Task: estimate the HSE06+BSE result for SrTiF6 in R-3m, No. 166 (using the SrCrF6 cell parameters).
Answer: binding energy E_bind of the lowest momentum-direct exciton 2.865 eV, energy of the lowest optically active exciton 4.565 eV and refractive index at 589 nm including excitonic effects 1.678

Q: What does LMBJ give for alpha-GeSe in Pnma?
A: The computed bandgap is 1.19 eV.
Experimentally, it has a band gap of 1.0 eV (single crystal, optical absorption).

Q: What does rSCAN give for CsAu in Pm-3m (at 8 GPa)?
A: The computed bandgap is 0.83 eV.
When CsAu (Pm-3m) at ambient pressure is measured, the optical gap is 2.6 eV (optical absorption).

Q: What does PBEsol give for Au2HPSe4 in P1, No. 1?
A: The electron effective mass m* is 0.76 m0.

Q: What does HSE12 give for SrCaMn8As4 in P2/m?
A: The computed bandgap is 0.00 eV.

Task: estimate the SevenNet-l3i5 (machine-learned potential) result for Nb4Ga2GeC in P-3m1, No. 164 (remark: doubtful: it relaxed to a cell whose proportions differ from the given one's by over 8%).
Answer: formation enthalpy -0.38 eV/atom

Q: What does PET-OMAD-S+D3(BJ) (machine-learned potential) give for NaAuCl4 in P2_1/c, No. 14?
A: The Hill shear modulus is 4.36 GPa, the Hill Young's modulus EH is 12.10 GPa, the ν (Hill average) is 0.388, the longitudinal sound velocity vl (polycrystalline) is 2.340 km s⁻¹, the polycrystalline transverse sound velocity is 1.000 km s⁻¹ and the ΘD (elastic) is 118.4 K.

Q: What does PBEsol give for Zn3Cu3S5Se in P1?
A: The formation enthalpy is -0.44 eV/atom.

Task: estimate the r²SCAN result for Zr5Ir4Co in P4/mmm, No. 123 (remark: doubtful: it includes the strain energy of another functional's geometry).
Answer: formation enthalpy -0.75 eV/atom

Task: estimate the r²SCAN result for FePd4In5 in P4/mmm.
Answer: density of states within about 0.2 eV of the Fermi energy 0.382 states/eV per atom, degree of spin polarisation around EF -24.84 % and max. atomic spin moment ms 2.452 Bohr magnetons

Q: What does PBEsol give for CaTl2I4 in C2/m?
A: The polycrystalline transverse sound velocity is 1.107 km s⁻¹ and the ΘD (elastic) is 107.2 K.

Q: What does PET-OMat-S (machine-learned potential) give for FeNi5 in Cmmm (+3% uniaxial strain along [001])?
A: The strain energy is 5.023 meV/atom and the uniaxial normal stress (compression negative) is 5.036 GPa.

Q: What does PET-OMat-S (machine-learned potential) give for chalcopyrite ZnSnAs2 in I-42d (+1.5% biaxial strain in the (001) plane, other dimensions held)?
A: The strain energy is 3.940 meV/atom and the average of the two in-plane principal stresses (tension taken as positive) is 1.543 GPa.

Task: estimate the PBEsol result for Cr3Pb3STe5 in Cm, No. 8.
Answer: computed bandgap 0.00 eV

Task: estimate the HSE06 result for In3S4 in Cmmm, No. 65 (-3% [010] uniaxial strain, lateral dimensions fixed).
Answer: density of states within about 0.2 eV of the Fermi energy 0.117 states/eV per atom

Task: estimate the SevenNet-0 (machine-learned potential) result for Co4Si5 in I4/mmm, No. 139 (remark: without LO-TO splitting).
Answer: highest optical phonon frequency at Γ 462 1/cm